Computed values

crystal  symmetry  system  theory  remark  result  observed
Cs2AgBiBr6  Fm-3m  -  BLYP  without LO-TO splitting  top zone-centre optical mode 149 cm-1  highest zone-centre phonon = 175 cm⁻¹ (single crystal, Raman spectroscopy at 532 nm)
rock-salt EuTe  Fm-3m, #225  -  B3LYP  -  Debye temperature θ$_D$ 185 K  Debye temperature = 189 K (single crystal, from elastic constants, from ultrasonic elastic constants at 77.6 K)
kyawthuite (BiSbO4)  C2/c  -  optB88-vdW  -  formation energy -1.52 eV atom⁻¹  -
AlB2-type ZrB2  P6/mmm  -  r2SCAN+D3  -  elastic stiffness constant C$_{33}$ 452 GPa; elastic stiffness constant C$_{44}$ 265 GPa; elastic stiffness constant C$_{66}$ 269 GPa  C33 = 436 GPa (hexagonal), C44 = 247.5 GPa (single crystal, 300 K), C66 = 255.4 GPa (single crystal, 300 K, rectangular parallelepiped resonance)
RhSb3  Im-3  -  HSEsol  -  elastic stiffness constant C$_{33}$ 220 GPa; elastic stiffness constant C$_{44}$ 58.1 GPa; elastic stiffness constant C$_{66}$ 58.1 GPa  -
herzenbergite (SnS)  -  -  DFT (LDA)  -  atomic volume 22.7 A^3/atom  volume = 24.31 Å³/atom (diffraction)
Ca2AlTaO6  P21/c  on the r2SCAN+rVV10 structure  DFT (r2SCAN)  -  electronic dielectric constant 4.00  -
chalcopyrite CdGeP$_2$  I-42d, #122  -  HSE06+D3  of the electrons alone, at long wavelengths  real part of the refractive index 3.11; double refraction 0.00168  refractive index = 3.15 (chalcopyrite, at 10600 nm), size of the birefringence = 0.0551 (at 850 nm, optically positive, prism)
rutile TiO2  P42/mnm  -  revPBE+D3  -  formation energy -2.92 eV atom⁻¹  formation enthalpy = -945 kJ/mol (rutile, 298.15 K)
Cr$_2$(SO$_4$)$_3$  R-3, #148  -  DFT (r2SCAN)  -  lattice parameter a 8.135 angstrom; cell parameter along the c axis 22.073 angstrom  a = 8.132, c = 21.943 Å (hexagonal)
hcp Mg  P6$_3$/mmc, #194  -  HSEsol  the same as without the splitting, since it has no polar mode  highest zone-centre mode frequency (LO/TO splitting included) 264 cm-1  -
klockmannite CuSe  -  -  AM05  -  lattice parameter a 3.965 angstrom; cell parameter along the c axis 17.212 angstrom  a = 3.94, c = 17.26 Å (hexagonal)
titanite-type CaSi$_2$O$_5$  C2/c, #15  -  optB88-vdW  -  lattice parameter a 6.379 angstrom; cell parameter along the b axis 8.451 angstrom; cell parameter along the c axis 6.590 angstrom; unit-cell angle β 113.21 deg  a = 6.342 Å (single crystal, single-crystal X-ray diffraction at room pressure, on the paper's own axes)
L12 Fe3Pt  Pm-3m  -  r2SCAN+D4  -  net magnetization 2.33 μB per atom  saturation moment per atom = 2.2 μB (Cu3Au (L1_2) type, ordered, extrapolated to 0 K, magnetization)
Na2Zn3(SeO3)4  C2/c  -  r2SCANh  -  lattice parameter a 12.202 angstrom; cell parameter along the b axis 6.699 angstrom; cell parameter along the c axis 14.526 angstrom; unit-cell angle β 90.13 deg  -
LiEuPSe4  Ama2  -  DFT (r2SCAN)  -  formation energy -1.05 eV atom⁻¹  -